## NiMn2Ba2Sb4 (space group No. 99)
PBE results
ΔH_f: -0.49 eV per atom

## Os2La2I (space group No. 194)
r2SCAN results
ΔH_f: -0.70 eV per atom

## Bi2TlSr (space group No. 123)
r2SCAN results
ΔH_f: -0.52 eV per atom

## TiLi4S4 (space group No. 137)
r2SCAN+rVV10 results
ΔH_f: -1.50 eV per atom

## Be4PO2N3 (space group No. 36)
r2SCAN results
ΔH_f: -1.88 eV per atom

## AgIrGdH6 (space group No. 216)
r2SCAN results
ΔH_f: -0.33 eV per atom

## LuKP2S6 (space group No. 43)
r2SCAN results
ΔH_f: -1.08 eV per atom

## NbNa4S2F3 (space group No. 160)
HSE06+D3 results
ΔH_f: -2.34 eV per atom

## TiP2 (space group No. 62)
r2SCAN results
ΔH_f: -0.88 eV per atom

## Al2MgGd2 (space group No. 127)
r2SCAN results
ΔH_f: -0.34 eV per atom

## NiMn3N (space group No. 11)
r2SCAN+rVV10 results
ΔH_f: -0.27 eV per atom

## TcNbPbNaO6 (space group No. 1)
r2SCAN+rVV10 results
ΔH_f: -2.16 eV per atom

## TaHfLuO6 (space group No. 15)
PBE results
ΔH_f: -3.19 eV per atom

## wurtzite MnO (space group No. 186)
PBE0 results
ΔH_f: -1.94 eV per atom
expt.: MnO (manganosite, Fm-3m): formation enthalpy -92 kcal/mol (298 K)

## Ti6CSb2N (space group No. 225)
PBE results
ΔH_f: -0.69 eV per atom

## Ta2Sr2O7 (space group No. 36)
PBEsol results
ΔH_f: -3.13 eV per atom

## Hf2NiPt (space group P21/m), no spin
r2SCAN results
ΔH_f: -0.82 eV per atom

## BeNb6Ti (space group No. 200)
r2SCAN results
ΔH_f: 0.06 eV per atom

## Rb2ReOF4 (space group Cmcm)
r2SCAN results
ΔH_f: -2.58 eV per atom

## YInTe2 (space group R-3m)
HSE06 results
ΔH_f: -1.15 eV per atom

## Nb7O8 (space group No. 65)
r2SCAN results
ΔH_f: -2.33 eV per atom

## AgRb2F5 (space group No. 22)
r2SCAN results
ΔH_f: -2.12 eV per atom

## Rb2O7Cl (space group No. 31)
r2SCAN results
ΔH_f: -0.69 eV per atom

## CsFeCrF6 (space group Imma)
r2SCAN+U results
ΔH_f: -2.95 eV per atom

## MgTe (space group F-43m)
HSEsol results
ΔH_f: -1.01 eV per atom
expt.: MgTe (P63mc): formation enthalpy -208 kJ/mol (powder, tabulated experimental enthalpy)

## HgBr2 (space group No. 36)
r2SCAN+D4 results
ΔH_f: -0.56 eV per atom
expt.: formation enthalpy -170.7 kJ/mol (orthorhombic, 298.15 K)

## TiBa2O4 (space group No. 139)
r2SCAN results
ΔH_f: -3.28 eV per atom
expt.: TiBa2O4 (P21/c): formation enthalpy -2243 kJ/mol, or -3.321 eV per atom

## TiFeF8 (space group No. 12)
r2SCAN+U+rVV10 results
ΔH_f: -2.81 eV per atom

## U2MnO2Te2 (space group No. 115)
r2SCAN+rVV10 results
ΔH_f: -2.06 eV per atom

## CoF2 (space group P-31m)
r2SCAN+U results
ΔH_f: -2.33 eV per atom
expt.: CoF2 (P42/mnm): formation enthalpy -692 kJ/mol, or -2.391 eV/atom (single crystal, 298 K)

## FeCsSiO4 (space group No. 216)
PBE results
ΔH_f: -2.07 eV per atom

## Ta2CaBaO6 (space group No. 123)
r2SCAN results
ΔH_f: -3.08 eV per atom